[LDA] Co4HfZrSi4 (Cmmm): volume = 13 Å³/atom
[PBEsol] orthorhombic RbCuBr₃ (No. 60) (remark: not the ground state): volume = 29 Å³/atom
[AM05] hexagonal Zr₃Al (No. 194): volume = 20 Å³/atom; vs experiment: Zr3Al (Pm-3m): volume = 21.18 Å³/atom (diffraction)
[RPBE+D3] trigonal In₆As₂PSb₃ (No. 157): volume = 32 Å³/atom